DFT results

[PBE] rock-salt SnSe (Fm-3m): volume = 27.8 Å³ per atom [experiment: volume = 27.27 Å³/atom (diffraction)]
[GW (G0W0@PBE)] ordered Ga0.5Al0.5N (P3m1, No. 156), on the lattice of InAlN2: calculated band gap = 2.24 eV
[rigid-ion Morse (force field)] tetragonal BaTiO3 (P4mm, No. 99), +0.5% uniaxial strain along [001] (remark: doubtful): energy relative to the unstrained cell = 0.136 meV/atom, uniaxial stress, positive in tension = 0.643 GPa
[EAM (force field)] Co3PdPt2 (P3m1, No. 156): shear modulus (Hill average) = 66.14 GPa, Young's modulus (Hill average) = 179.6 GPa, elastic constant C11 = 320.2 GPa, elastic constant C12 = 171.3 GPa, elastic constant C13 = 149.2 GPa, elastic constant C33 = 319.6 GPa
[vdW-DF-C09] PbCdSSe (R3m), +3% biaxial strain in the (0001) plane (remark: doubtful): mean electron effective mass = 0.14 electron masses
[MACE-MPA-0 (machine-learned potential)] TaMoIr2 (P4/mmm): bulk modulus = 307 GPa
[PW91] Bi2GaTlO6 (P-6m2, No. 187): calculated band gap = 1.22 eV
[PET-OMat-S (machine-learned potential)] InAlPSb (Pmm2): volume = 22.4 Å³ per atom
[SevenNet-0 (machine-learned potential)] Cd2Mg2ZnTe5 (R3m): formation energy = -0.65 eV per atom
[GFN1-xTB (tight binding)] Ga2AlAs3 (Imm2): volume = 23.2 Å³ per atom
[MACE-MPA-0+D3(BJ) (machine-learned potential)] ScHO2 (Cmc21): formation energy = -2.83 eV per atom [experiment: ScHO2 (orthorhombic): formation enthalpy = -1093.3 kJ/mol (298 K)]
[PET-OMAD-S (machine-learned potential)] YGaN2 (P3m1): volume = 14.6 Å³ per atom
[PBEsol] Y-123 (YBa2Cu3O7), +0.5% biaxial strain in the (001) plane: volume = 13.0 Å³ per atom [experiment: unstrained YBa2Cu3O7 (Pmmm): volume = 13.24 Å³/atom (diffraction)]
[revTPSS] Li2SbNbO6 (R-3, No. 148): calculated band gap = 2.98 eV
[GW (G0W0@PBE)] YAlN2 (P4/mmm): calculated smallest direct gap = 1.196 eV
[r²SCAN] nitratine (NaNO3): volume = 12.0 Å³ per atom [experiment: volume = 12.48 Å³/atom (293 K, diffraction)]
[PBE] InAl2N3 (P3m1, No. 156), -4.5% biaxial strain in the (0001) plane: calculated band gap = 0.83 eV
[PET-OMat-S (machine-learned potential)] ordered Sn0.75Ge0.25Te (R3m, No. 160), -2.4% biaxial strain in the (10-10) plane: energy relative to the unstrained cell = 5.075 meV/atom, mean in-plane stress, positive in tension = -1.006 GPa
[PBEsol] HCdOF (P6_3mc, No. 186): volume = 11.6 Å³ per atom
[PBE] Pd3AuBiSn (P3m1, No. 156): calculated band gap = 0.00 eV
[PBE] Zr4Cr2C3N3 (P4mm, No. 99), spins ferromagnetic: density of states within about 0.4 eV of the Fermi level = 0.382 states/eV per atom, spin polarisation near the Fermi level = 34.97 %, largest spin moment on one atom = 2.480 μB
[PBE] HgZnS2 (P2), -2.4% uniaxial strain along [001]: mean electron effective mass = 0.13 electron masses
[PBE] KInSe2 (I-42d, No. 122), +2% biaxial strain in the (001) plane: volume = 34.6 Å³ per atom [experiment: unstrained KInSe2 (C2/c): volume = 31.17 Å³/atom (diffraction)]
[PBE+D3(BJ)] NbWS3Se (P3m1, No. 156): density = 6.727 g/cm³, mean distance to the nearest neighbour = 2.456 Å, lattice constant a = 3.249 Å, lattice constant c = 12.20 Å, mean distance from the W site to its 6 nearest neighbours = 2.428 Å
[PBE] 2H-InCuO2 (P63/mmc), at 3 GPa: volume = 13.9 Å³ per atom [experiment: InCuO2 (R-3m) at ambient pressure: volume = 13.60 Å³/atom (diffraction)]
[r²SCAN] K2Ag2SiGeO6 (C2, No. 5): volume = 14.5 Å³ per atom
[MACE-MPA-0 (machine-learned potential)] CuBiOTe (P4/nmm, No. 129), -1% biaxial strain in the (001) plane: volume = 19.8 Å³ per atom
[AM05] CuAu-ordered GaInSb2 (P-4m2) (remark: without LO-TO splitting): highest zone-center phonon frequency = 198 cm⁻¹
[PBE+U] K2NiFeF7 (Imma, No. 74): calculated gap between filled and empty bands at the mesh's k-points, which can be wider than the band gap (0 if under 0.1 eV) = 3.63 eV
[SevenNet-l3i5 (machine-learned potential)] HfZr2TaMo2 (Imm2), +3% biaxial strain in the (001) plane, other dimensions held: energy relative to the unstrained cell = 35.17 meV/atom, mean in-plane stress, positive in tension = 8.789 GPa
[PBE] WReS4, 2D sheet: mean distance to the nearest neighbour = 2.401 Å, height between the outermost atoms = 3.265 Å, lattice constant a = 3.160 Å, lattice constant b = 5.549 Å, mean distance from the Re site to its 6 nearest neighbours = 2.409 Å
[PBE] ScMnCo (Amm2, No. 38), +1% biaxial strain in the (100) plane (remark: doubtful): volume = 14.0 Å³ per atom